DFT results

| compound | symmetry | case | theory | remark | magnetization M [μ_B/atom] | experiment |
|---|---|---|---|---|---|---|
| K2MnF4 | I4/mmm | - | GGA-PBEsol | - | 0.71 | - |
| Ni₃Fe | R3̄m, #166 | - | LDA | - | 1.06 | Ni3Fe (Cu3Au type, Pm-3m): saturation moment per atom 1.2 μB (ordered, approximate) |
| Mo₂CrN₃ | P3̄m1, #164 | under 1.5 GPa | rSCAN | - | 0.47 | - |
| Fe₂Ni₅ | C2/m, #12 | under biaxial strain of +1.5% in the (001) plane | revPBE | - | 1.20 | - |
| NbVNi | Amm2, #38 | - | GGA-PBE | - | 0.00 | - |
| NiZrO₃ | R3̄, #148 | - | PBE+U | - | 0.00 | - |
| TiAgAl₂ | Fm3̄m, #225 | - | SCAN | - | 0.42 | - |
| MnCoGa₂ | P4/mmm, #123 | - | MS2 | - | 0.69 | MnCoGa2 (Fm-3m): saturation moment per atom 0.335 μB (5 K, magnetometry) |
| Au₃Fe | C2/m, #12 | - | GGA-PBE | - | 0.76 | Au3Fe (alloy, Fm-3m): saturation moment per atom 0.725 μB |
| CrNb3S6 | P6322 | spins ferromagnetic | GGA-PBEsol | doubtful | 0.30 | CrNb3S6 (P6322): saturation moment per atom 0.27 μB (magnetometry) |
| Co₂NiSn₂S₂ | C2/m, #12 | under biaxial strain of -2.25% in the (001) plane | LDA | - | 0.00 | - |
| PbMnCl2I2 | - | sheet | HSE03 | - | 0.83 | - |
| Co₃Pt₂Ni₃ | P4̄m2, #115 | under biaxial strain of -1% in the (001) plane | GGA-PBEsol | - | 0.99 | - |
| gadolinium oxytelluride | I4/mmm, #139 | - | r²SCAN | - | 2.80 | - |
| B2 CoFe | Pm-3m | - | LDA | - | 2.18 | saturation moment per atom 2.35 μB (CsCl type (B2), atomically ordered) |
| PdCoGaAl | P4mm, #99 | - | GGA-PBE | - | 0.12 | - |